Simulation summary

KTaSe$_3$ (Pm$\bar{3}$m, cubic); DFT (PBEsol); atomic volume: 26 Å3/atom
InAuCuSn (P3m1, trigonal); PET-MAD-S 1.6 (machine-learned potential); atomic volume: 20 Å3/atom
AgNi2Sn (Fm-3m); r2SCAN meta-GGA; atomic volume: 14 Å3/atom
HfVNb$_2$N$_4$ (P$\bar{6}$m2, hexagonal); DFT (PBE); atomic volume: 11 Å3/atom
bcc elemental potassium, under 2 GPa pressure; r2SCAN meta-GGA; atomic volume: 55 Å3/atom [measured: K (Im-3m) at ambient pressure: volume 72.23 Å³/atom (78 K, diffraction)]
germanium(IV) oxide (GeO$_2$) (I4$_1$/amd, tetragonal); DFT-LDA; atomic volume: 10 Å3/atom [measured: GeO2 (P42/mnm): volume 9.21 Å³/atom (diffraction)]
NbSiC2 (P-4m2); PET-OMAD-S (machine-learned potential); atomic volume: 12 Å3/atom
wurtzite aluminum monophosphide; DFT (PBEsol); atomic volume: 20 Å3/atom
Ti3CdC (Pm-3m); PET-OMAD-S (machine-learned potential); atomic volume: 15 Å3/atom
rutile osmium(IV) oxide, under 5 GPa pressure; PET-OMAD-S (machine-learned potential); atomic volume: 10 Å3/atom [measured: OsO2 (P42/mnm) at ambient pressure: volume 10.75 Å³/atom (diffraction)]
CoCuAl2 (Fm-3m); DFT (PBEsol); atomic volume: 12 Å3/atom
CaRu2P2 (I4/mmm); MACE-MPA-0 (machine-learned potential); atomic volume: 16 Å3/atom
calcium dihydride (CaH$_2$) (Fm$\bar{3}$m, cubic); DFT (PBEsol); atomic volume: 13 Å3/atom [measured: CaH2 (Pnma): volume 11.98 Å³/atom (diffraction)]
NbZr$_3$N$_4$ (P$\bar{6}$m2, hexagonal); PET-OMAD-S (machine-learned potential); atomic volume: 11 Å3/atom
LaRh$_2$B$_2$C (I4/mmm, tetragonal); DFT (PBE); atomic volume: 13 Å3/atom
frankdicksonite (barium difluoride), under 10 GPa pressure; PET-OMAD-S (machine-learned potential); atomic volume: 17 Å3/atom [measured: BaF2 (Fm-3m) at ambient pressure: volume 19.86 Å³/atom (diffraction)]